Simulation summary

Formula, Symmetry, experimental value, Method, Remark, Result
scheelite-type yttrium orthovanadate, -, highest zone-centre phonon = 829 cm⁻¹ (Raman), r²SCAN, without LO-TO splitting, top optical phonon 848 cm-1
tetragonal Co2 Si3 W1, P-4m2, -, PET-OMat-S (machine-learned potential), -, lowest optical phonon at the zone centre (negative if imaginary) 193.2 cm⁻¹